Simulation summary

MgHf2In3 (P4/mmm)
functional: OFR2
calculated bandgap: 0.00 eV

Ag2MgSiS3Se (Cm)
functional: DSH
calculated bandgap: 2.71 eV

bismuth selenoiodide (P21/m)
functional: DD-PBE0
calculated bandgap: 1.89 eV
experiment: BiSeI (SbSI type, Pnma): band gap = 1.32 eV

cesium hydrosulfide (P21/m), +0.5% biaxial strain in the (010) plane
functional: DFT (PBEsol)
calculated bandgap: 3.10 eV

In2AlGaAs2Sb2 (Pm), on the lattice of In2AlGaP2Sb2
functional: r2SCAN meta-GGA
calculated bandgap: 0.45 eV

HgMgC4N4S4 (I-4)
functional: DD-r²SCANH
calculated bandgap: 4.92 eV

In2GeTe4 (C2/m)
functional: HSE06 hybrid DFT
calculated bandgap: 0.00 eV

Au3Cu2 (C2/m)
functional: r2SCAN meta-GGA
calculated bandgap: 0.00 eV

In2GaAs3 (P3m1)
functional: HSE06 hybrid DFT
calculated bandgap: 0.36 eV

CaSbAsO6 (P312)
functional: HSE06 hybrid DFT
calculated bandgap: 5.09 eV

ordered Sn0.25Ge0.125Si0.625 (P3m1), -1.6% biaxial strain in the (0001) plane
functional: HISS+SOC
remark: doubtful
calculated bandgap: 0.34 eV

Ti2NbNi (Cmmm)
functional: BLYP
calculated bandgap: 0.00 eV

InGa4As2N2Sb (Cm)
functional: HSE06 hybrid DFT
calculated bandgap: 0.00 eV

Al6N2P3As (P3m1), on the lattice of Ga6N2P3As
functional: HSE03
calculated bandgap: 0.19 eV

gallium (R-3m)
functional: DFT-LDA
calculated bandgap: 0.00 eV
experiment: Ga (Cmce): band gap = 0 eV (a metal, no gap)

KSrZr2O6 (P4/mmm)
functional: HSE06 hybrid DFT
calculated bandgap: 0.00 eV

CuAgGeS2Te (Cm), +3% biaxial strain in the (010) plane, other dimensions held
functional: r2SCAN meta-GGA
calculated bandgap: 0.35 eV

Ir4Bi4SeS3 (R3)
functional: HSE06 hybrid DFT
calculated bandgap: 1.36 eV

AuHS (Aem2)
functional: GW (G0W0 from PBEsol)
remark: doubtful: the step to a band edge, which was taken from another method's bands, may not hold here
calculated bandgap: 2.56 eV

In4AlP4Sb (R3m)
functional: HSE06 hybrid DFT
calculated bandgap: 0.93 eV

K2Mg2PSb (P4mm)
functional: evGW0@PBEsol
calculated bandgap: 2.15 eV

zinc-blende magnesium selenide (F-43m), +1.2% biaxial strain in the (001) plane
functional: HSE06 hybrid DFT
calculated bandgap: 3.56 eV
experiment: unstrained MgSe (zinc blende, F-43m): band gap = 4.05 eV (300 K)

GaAl2PAs2 (P3m1), +1.2% biaxial strain in the (0001) plane
functional: BLYP
calculated bandgap: 1.34 eV

Cu2CdSiS2Te2 (C2), +1% uniaxial strain along [001]
functional: DD-r²SCANH
calculated bandgap: 1.70 eV

GeSi9 (R3m)
functional: HSE06 hybrid DFT
calculated bandgap: 1.07 eV

B1 indium arsenide, +1% biaxial strain in the (001) plane
functional: HISS
calculated bandgap: 0.00 eV
experiment: unstrained InAs (F-43m): band gap = 0.41 eV (12 K, photoluminescence)

ScY2Ga2N5 (R3m), on the lattice of ScIn2Ga2N5
functional: MN12-SX
calculated bandgap: 2.75 eV

lanthanum aluminum germanide (I41md)
functional: HSE12s
calculated bandgap: 0.00 eV
experiment: band gap = 0 eV (a metal, no gap)

TeO2 (C2), at 6 GPa
functional: WC
calculated bandgap: 2.53 eV
experiment: TeO2 (P41212) at ambient pressure: band gap = 3.58 eV (powder, 295 K, diffuse reflectance)

TePI (P3m1)
functional: HSE06+D3(BJ)
calculated bandgap: 1.20 eV

NaLiIn2Te4 (I-4)
functional: TASK
calculated bandgap: 2.54 eV

LSO (I41/amd), on the lattice of Sc2SiO5
functional: optB88-vdW
calculated bandgap: 2.78 eV
experiment: unstrained Lu2SiO5 (C2/c): optical gap = 6.6 eV (8 K)